rhombohedral Bi2 Po2 S1 in R3̄m, isolated sheet, 2-layer stack by HSE06+D3 -> calculated smallest direct gap 0.864 eV, hole mass (harmonic mean over directions) 0.238 m_e
high-pressure orthorhombic iron tetraphosphide, (110) facet, 8.9 Å thick film by HISS -> calculated smallest direct gap 2.426 eV [measured: bulk FeP4 (monoclinic, P21/c): band gap = 0.32 eV (300 K, thermal gap, twice the resistivity activation energy, resistivity vs temperature)]
Cd2ZnSe3 in P3m1, (11-20) surface, 10.5 Å film by GGA-PBEsol -> calculated smallest direct gap 1.355 eV [measured: bulk Cd2ZnSe3 (alloy, P63mc): band gap = 1.99 eV (295 K, photoluminescence)]
Sr2NF, (001) film, about 13 Å thick by r²SCAN -> calculated smallest direct gap 1.174 eV